Computed values

DFT-PBEsol gives w-InN (at 1.5 GPa) a lattice constant a of 3.526 Å, a lattice constant c of 5.695 Å, a density of 6.976 g/cm³, a mean distance to the nearest neighbour of 2.149 Å, a shortest distance from N to its first shell of neighbours of 2.149 Å and a longest distance from N to its first shell of neighbours of 2.158 Å. In the lab, InN (hexagonal, P63mc) at ambient pressure shows a = 3.54, c = 5.704 Å. In the lab, InN (wurtzite, P63mc) at ambient pressure shows a density of 6810 kg/m³, or 6.81 g/cm³ (300 K). DFT-PBEsol gives NaCl-type YAs a lattice constant a of 5.749 Å, a density of 5.728 g/cm³, a mean distance to the nearest neighbour of 2.874 Å, a shortest distance from Y to its first shell of neighbours of 2.874 Å and a longest distance from Y to its first shell of neighbours of 2.874 Å. Experimentally, it has a = 5.786 Å (NaCl type) and a density of 5.59 g/cm³ (cubic). DFT-PBEsol gives KLiTe (space group #129) (at 1 GPa) a lattice constant a of 4.706 Å, a lattice constant c of 7.509 Å, a density of 3.468 g/cm³, a mean distance to the nearest neighbour of 3.013 Å, a shortest distance from K to its first shell of neighbours of 3.449 Å and a longest distance from K to its first shell of neighbours of 3.479 Å. In the lab, KLiTe (P4/nmm) at ambient pressure shows a = 4.839 Å (Guinier X-ray powder diffraction). DFT-PBEsol predicts that Cu3Au-type Pt3Sn has a lattice constant a of 4.007 Å, a density of 18.18 g/cm³ and a mean distance to the nearest neighbour of 2.833 Å. As measured, Pt3Sn (Pm-3m) has a = 3.99 Å (cP4).